DFT results

Co4Ga [I4/m], NM calculation; r2SCAN; theoretical electronic band gap: 0.00 eV
delafossite AgAlO2 [R-3m], under uniaxial strain of -0.75% in the [11-20] direction; WC; theoretical electronic band gap: 1.47 eV [expt.: unstrained AgAlO2 (3-layer polytype, R-3m): band gap 3.2 eV (powder, diffuse reflectance)]